Simulation summary

PET-MAD-S 1.6 (machine-learned potential) gives AsCaIMg in Pmm2 a volume of 36 Å³ per atom. GFN1-xTB (tight binding) predicts that BC8 elemental silicon has a transverse speed of sound in a polycrystal of 4.209 km/s and an elastic Debye temperature of 511.5 K. When it is measured, the Debye temperature is 517 K (polycrystal, calorimetric, low-temperature heat capacity). When Si (Fd-3m) is measured, the transverse speed of sound is 5.84 km/s.